First-principles data

r2SCAN predicts that Mn2Co3Al (P-3m1) has an atomic volume of 11.4 Å^3/atom. r2SCAN gives the (103) surface of Ru3PdGa4 (P4/mmm) a surface energy of 1.81 J/m2. r²SCAN+rVV10 predicts that GeAs2S6 (No. 146) has an atomic volume of 22.7 Å^3/atom. r2SCAN gives alpha-Al2O3 (R-3c) a net magnetization of 0.00 μ_B/atom. r²SCAN+U+rVV10 predicts that MgFeCrO4 (Imma) has a maximum local magnetic moment of 4.00 μ_B, a magnetization of 0.32 T and an energy of the lowest non-ferromagnetic order relative to the ferromagnetic state of -39 meV per magnetic atom. r2SCAN gives FeBe (Pm-3m) (no spin) a computed band gap of 0.00 eV. r2SCAN predicts that SrCa(O2)2 (No. 12) has a net magnetization of 0.00 μ_B/atom. r²SCAN+rVV10 predicts that SiAsTe3 (No. 148) has a net magnetization of 0.00 μ_B/atom. r2SCAN gives Hf3Zr2Ni2 (No. 65) an atomic volume of 19.1 Å^3/atom. r²SCAN+rVV10 predicts that AsSe2 (C2) has a K0 of 19 GPa. r2SCAN gives the (100) facet of perovskite cerium(III) vanadium(III) oxide (No. 62) a surface energy of 1.39 J/m2. r2SCAN gives LiCoMnO4 (No. 95) a volumetric mass density of 4.76 g/cm3, a decomposition energy ΔEd (compound minus competing phases) of -39 meV per atom and an E_coh of 4.91 eV per atom. r2SCAN predicts that LiFeAlH6 (No. 146) has a ΔEf of -0.04 eV per atom. r²SCAN+rVV10 gives RbBiS2 (R-3m) a K0 of 44 GPa. r2SCAN gives Ca2GaSbN4 (No. 31) a ΔEf of -0.58 eV per atom. r²SCAN+rVV10 gives cubic barium fluoride a volumetric mass density of 4.97 g/cm3, a decomposition energy ΔEd (compound minus competing phases) of -836 meV per atom and an E_coh of 5.56 eV per atom. Measurements on it find a density of 4.89 g/cm³ (undoped) and a cohesive energy of 5.29 eV per atom (fluorite). r2SCAN gives TiPo (No. 194) a shear modulus μ of 28 GPa and a Young modulus of 72 GPa. HSE06 predicts that BaB4S7 (No. 31) has a computed band gap of 3.77 eV. diffusion Monte Carlo on cohesion (with LDA's fixed nodes, against r²SCAN) gives Al11O15N (P1) a DMC correction to E_coh of 0.00 eV per atom. r2SCAN gives the (001) surface of HfZr4C4 (C2/m) a surface energy of 2.02 J/m2. the RPA on the bulk modulus (on r²SCAN's orbitals) predicts that strontium orthostannate (No. 64) has a bulk modulus K calculated within the RPA of 126.8 GPa. Experiment gives Sr2SnO4 (I4/mmm) a bulk modulus of 122 GPa (powder, synchrotron XRD in a diamond anvil cell). r2SCAN gives the (0001) facet of TiV2C2 (No. 166) a vacuum work function of 4.65 eV. r²SCAN+U with independent particles and r²SCAN+U's gap, at 589 nm predicts that MgV2O5 (No. 63) (gap: own, wavelength: 589, thickness: 500) has a real part of the refractive index at 589 nm (provided the direct gap exceeds the photon energy) of 2.14 and a birefringence at 589 nm (if below the direct band gap) of 0.245. r²SCAN+U fit to orders predicts that YMnFeO5 (No. 55) (transition: Curie) has a mean-field TC from exchange constants fitted to the energies of magnetic configurations of 212 K, a Curie-Weiss temperature from energy mapping of -150 K, a spin-wave bandwidth from exchange constants fitted to magnetic orderings of 54 meV and a Dsw (energy-mapping method) of 102 meV Å². r2SCAN predicts that Ni15Cu4Ga (P4/mmm) has a maximum local magnetic moment of 0.64 μ_B, a magnetization of 0.43 T, a modulus of the electron spin polarization P(EF) of 59 % and an energy of the lowest non-ferromagnetic order relative to the ferromagnetic state of 15.1 meV per magnetic atom. r2SCAN gives wollastonite (calcium metasilicate) (No. 2) a shear modulus μ of 51 GPa and a Young modulus of 131 GPa. r²SCAN+rVV10 gives the (100) facet of BaLu2O4 (No. 62) a surface energy of 1.20 J/m2. diffusion Monte Carlo on cohesion (with LDA's fixed nodes, against r²SCAN+rVV10) gives C6H14N4 (No. 15) a DMC correction to E_coh of -0.03 eV per atom. HSE06 predicts that tripotassium phosphate (No. 62) has a computed smallest direct gap of 5.82 eV. r2SCAN gives TaNi9Sb2 (No. 123) (remark: the magnetic order is undecided) a net magnetization of 0.00 μ_B/atom. r²SCAN with independent particles and HSE06's gap predicts that BaZnOS (Cmcm) (gap: HSE06, wavelength: 589, thickness: 500) has a polarization anisotropy of the absorption onset of 0.41 eV, an optical absorption coefficient α at 589 nm of 0.00 per μm, a maximum theoretical power conversion efficiency (PCE) of a solar absorber layer 500 nm thick of 0.2 %, an electronic contribution to the relative permittivity at the independent-particle level of 4.57 and a Vd of 23.2. G0W0@r²SCAN, before the exciton predicts that Al4SiC4 (No. 186) has a computed G0W0 band gap without excitonic effects of 2.21 eV.